Computed values

When GaSe [Pnnm] is calculated with vdW-DF-cx, the formation enthalpy is -0.47 eV atom⁻¹. As measured, GaSe (P-6m2) has a formation enthalpy of -159 kJ/mol (298 K).
We ran r2SCAN+rVV10 on Zr₂CO₂ [P3̄m1] and found that its formation enthalpy is -2.56 eV atom⁻¹.
We ran DFT (r2SCAN) on Mn4NiPt3 [I4/mmm] and found that its formation enthalpy is -0.63 eV atom⁻¹.
When CsAgF6 [Fm-3m] is calculated with DFT (r2SCAN), the formation enthalpy is -1.49 eV atom⁻¹.
When FeBSe₃ [C2/m] is calculated with DFT (r2SCAN), the formation enthalpy is -0.23 eV atom⁻¹.
When NiPt [I4₁/amd] is calculated with DFT (r2SCAN), the formation enthalpy is -0.09 eV atom⁻¹. In the lab, NiPt (P4/mmm) shows a formation enthalpy of -0.096 eV/atom (298 K, calorimetry).
We ran r2SCAN+rVV10 on RuIrTaSe6 [Pmn21] and found that its formation enthalpy is -0.63 eV atom⁻¹.
We ran DFT (r2SCAN) on Sc₆Co₈Ir₈Si₇ [Fm3̄m] and found that its formation enthalpy is -0.74 eV atom⁻¹.
We ran SCAN on Ba₂BeP₂ [Ibam] and found that its formation enthalpy is -1.06 eV atom⁻¹.
When Sc2Te3 [C2/m] is calculated with r2SCAN+rVV10, the formation enthalpy is -1.44 eV atom⁻¹.
When Ni₂Sc₂O₅ [P3̄] is calculated with r2SCAN+U, the formation enthalpy is -2.67 eV atom⁻¹.
We ran r2SCAN+rVV10 on Bi2ZnFeTe5 [P2/c] and found that its formation enthalpy is -0.24 eV atom⁻¹.
We ran DFT (r2SCAN) on Ga₂TiO₂ [P3̄m1] and found that its formation enthalpy is -1.76 eV atom⁻¹.
We ran DFT (r2SCAN) on Zr₂NiGe₂ [C2/m] and found that its formation enthalpy is -0.84 eV atom⁻¹.
When NaAlGe3O8 [R-3m] is calculated with hybrid DFT (HSE06), the formation enthalpy is -1.86 eV atom⁻¹.
We ran DFT (r2SCAN) on LiLa₂In [Fm3̄m] and found that its formation enthalpy is -0.36 eV atom⁻¹.
We ran r2SCAN+rVV10 on Bi₂GeS₅ [Cmc2₁] and found that its formation enthalpy is -0.29 eV atom⁻¹.
When CoAlCr₂N₄ [R3̄m] is calculated with DFT (r2SCAN), the formation enthalpy is -0.70 eV atom⁻¹.
When Y3Sn [P63/mmc] is calculated with DFT (r2SCAN), the formation enthalpy is -0.47 eV atom⁻¹.
When Er₂Y₂Fe₂NiCuC₄ [P4̄m2] is calculated with DFT (r2SCAN), the formation enthalpy is -0.37 eV atom⁻¹.
When CuMnOSe [P4/nmm] is calculated with r2SCAN+rVV10, the formation enthalpy is -1.05 eV atom⁻¹.
When CsMn₂SbBr₂ [P4̄2m] is calculated with DFT (r2SCAN), the formation enthalpy is -1.03 eV atom⁻¹.
We ran DFT (r2SCAN) on CrNi2Ga2 [Cmcm] and found that its formation enthalpy is -0.27 eV atom⁻¹.
We ran DFT (r2SCAN) on Zr₂W₃B₃ [Cmcm] and found that its formation enthalpy is -0.54 eV atom⁻¹.